Calculated properties

## K₄IBrCl₂F₄ (Amm2, No. 38), -1.5% biaxial strain parallel to (001)
r2SCAN+SOC results
calculated minimum direct energy gap: 2.112 eV

## In₂AlN₃ (I4̄m2, No. 119), +1.5% biaxial strain parallel to (001)
r2SCAN results
calculated minimum direct energy gap: 0.866 eV

## rock-salt CdSe, (001) in-plane biaxial strain of +2%, no out-of-plane cell relaxation
HSE12 results
remark: doubtful
calculated minimum direct energy gap: 1.816 eV
expt.: unstrained CdSe (α, P63mc): band gap = 1.74 eV (298 K)

## BaHOCl (P63mc), on the lattice of BaHOBr
HSE06 results
calculated minimum direct energy gap: 6.230 eV

## KCdSbCl₆ (P312, No. 149), -3% biaxial strain parallel to (0001)
HISS+SOC results
calculated minimum direct energy gap: 4.407 eV
energy difference ΔE with respect to the unstrained lattice: 6.282 meV/atom
mean biaxial stress (tension positive): -1.055 GPa

## TlSbF₆ (C2/m, No. 12)
HSE06 results
calculated minimum direct energy gap: 5.503 eV

## MgZnO2 (P-4m2), at 4.5 GPa
HSE06 results
calculated minimum direct energy gap: 3.670 eV
expt.: MgZnO2 (alloy, P63mc): band gap = 4.5 eV (film)

## ScAlN2 (P4/mmm), at 2 GPa
LMBJ results
calculated minimum direct energy gap: 1.700 eV

## RbScTe₂ (P6₃/mmc, No. 194), +1.6% biaxial strain parallel to (0001)
PBEsol results
calculated minimum direct energy gap: 1.376 eV

## Rb2HOBr (P21/m), +1% uniaxial strain along [001], other dimensions held
rMS-RPBEl results
calculated minimum direct energy gap: 3.976 eV

## ordered SnS₁.₅Te₀.₅ (P3̄m1, No. 164)
HSE06+D3(BJ) results
calculated minimum direct energy gap: 1.248 eV

## ordered Cd₀.₅Zn₀.₅S₀.₂₅Te₀.₇₅ (Pmm2, No. 25)
r2SCANh results
calculated minimum direct energy gap: 1.658 eV

## Sb₂SO₆ (C2/c, No. 15), -1.5% biaxial strain parallel to (010)
PBE0-1/3 results
calculated minimum direct energy gap: 5.849 eV

## 4H-ZnS (P63mc), +1% uniaxial strain along [0001]
DD-r2SCANH results
remark: doubtful: the result may owe much to the strain of another method's geometry
calculated minimum direct energy gap: 3.682 eV
expt.: unstrained ZnS (4H, P63mc): band gap = 3.85 eV

## ordered Cs₀.₅Na₀.₅MgSb (P3̄m1, No. 164), in the unit cell of CsNaCd₂Sb₂
r2SCAN results
calculated minimum direct energy gap: 1.829 eV

## CsPSSe2 (Immm), +1.6% uniaxial strain along [100], other dimensions held
HSE06 results
calculated minimum direct energy gap: 2.463 eV
energy difference ΔE with respect to the unstrained lattice: 0.505 meV/atom
σ_uniaxial (tensile > 0): 0.273 GPa